r²SCAN, with a core hole gives AgReO4 (space group Cmcm) (element: O) a mean E$_B$(O 1s) with the core hole included of 529.90 eV and a range of O 1s core-level binding energies across sites of 0.11 eV.

Measurements on Tl2MoO4 (P-3m1) find a volume of 19.68 Å³/atom (350 K, diffraction). r²SCAN+rVV10 gives Tl$_2$MoO$_4$ (space group #19) a volume per atom of 18.9 Å^3/atom.

r²SCAN+rVV10 predicts that CsPdSe$_2$ (space group #12) has a magnetic moment of 0.00 μ_B/atom.

Boltzmann equation in PET-MAD, on a structure that the potential relaxed and DFT didn't gives ZnCo$_2$O$_4$ (space group #10) (temperature: 300) an average phonon thermal conductivity at room temperature from Boltzmann transport with an ML potential of 12.36 W m⁻¹ K⁻¹, a highest principal lattice thermal conductivity at room temperature from the Peierls–Boltzmann equation with a machine-learned force field of 17.72 W m⁻¹ K⁻¹, a Boltzmann-transport lattice thermal conductivity κ$_l$ along the poorest-conducting direction at room temperature from a machine-learned force field of 5.20 W m⁻¹ K⁻¹, a κ$_L$,max/κ$_L$,min at room temperature (MLIP, BTE) of 3.41, an average lattice thermal conductivity without isotope scattering at room temperature from the Boltzmann transport equation with a machine-learned interatomic potential of 12.49 W m⁻¹ K⁻¹ and a MLIP-BTE average phonon linewidth normalized by frequency at room temperature of 1.7 %.